DFT results

ClINi (#160), atomically thin sheet, 2 layers thick; revPBE; net magnetic moment 0.65 μB/atom
HfVS4 (P2/m), sheet, 2 layers; PBE+D3(BJ); net magnetic moment 0.17 μB/atom
L10 NiPt (P4/mmm), (101) surface, 17.4 Å film; DFT-PBE; net magnetic moment 0.56 μB/atom
CoFeO$_{6}$Sc$_{2}$ (#146); DFT-PBEsol; net magnetic moment 0.50 μB/atom
Cl$_{3}$Fe (#149), atomically thin sheet, 2 layers thick; rev-vdW-DF2; net magnetic moment 1.25 μB/atom
Ca$_{2}$MnO$_{8}$Ti$_{2}$ (#12), (1 1 0)-oriented surface, thickness t = 5.2 Å; DFT-PBEsol; net magnetic moment 0.23 μB/atom
Fe$_{5}$Ni$_{2}$ (#12), (1 0 0)-oriented surface, thickness t = 8.2 Å; DFT-PBE; net magnetic moment 2.07 μB/atom
CaCu5-type LaNi5 (P6/mmm); DFT-PBE; net magnetic moment 0.25 μB/atom
MnW (#221); DFT-PBE (remark: doubtful); net magnetic moment 0.19 μB/atom
MnS$_{2}$Zn (#156); DFT-PBEsol (remark: not the ground state); net magnetic moment 1.25 μB/atom
CuNi (#187), (11$\bar{2}$0)-oriented surface, thickness t = 7.4 Å; DFT (r2SCAN); net magnetic moment 0.23 μB/atom
As$_{8}$Fe$_{3}$Ni (#10); DFT-PBE; net magnetic moment 0.08 μB/atom
Fe3Ge (Pm-3m); DFT-PBE; net magnetic moment 1.60 μB/atom; vs experiment: saturation moment per atom = 1.65 μB (cubic L1_2 (ε1), 0 K)
Co$_{2}$CuNi$_{2}$ (#166), (10$\bar{1}$1)-oriented surface, thickness t = 4.2 Å; r2SCAN+rVV10; net magnetic moment 1.11 μB/atom
CeOPRu (#129), (1 0 0)-oriented surface, thickness t = 8.0 Å; DFT-PBE; net magnetic moment 0.13 μB/atom
fcc Co, (0 0 1)-oriented surface, thickness t = 10.4 Å; PW91; net magnetic moment 1.68 μB/atom
Fe$_{2}$NiRu (#123), (1 1 0)-oriented surface, thickness t = 6.3 Å; DFT-PBE; net magnetic moment 1.86 μB/atom
beta-FeB (Pnma); DFT (LDA); net magnetic moment 0.62 μB/atom; vs experiment: saturation moment per atom = 0.55 μB (beta-FeB type, 4 K, magnetometry)
F$_{4}$MgNi (#65); hybrid DFT (HSE06); net magnetic moment 0.33 μB/atom
Ni, (0 0 1)-oriented surface, thickness t = 8.7 Å; DFT-PBEsol (remark: doubtful); net magnetic moment 0.70 μB/atom
Nb$_{2}$Se$_{8}$TiV (#12); DFT-PBEsol; net magnetic moment 0.18 μB/atom
AlGeMn, slab cut parallel to the (001) plane, thickness t ≈ 12 Å; DFT-PBE; net magnetic moment 0.72 μB/atom
CrMoN$_{6}$W$_{4}$ (#1); DFT-PBEsol; net magnetic moment 0.17 μB/atom
L12 Fe$_{3}$Pd, (1 1 1)-oriented surface, thickness t = 6.5 Å; revPBE; net magnetic moment 2.23 μB/atom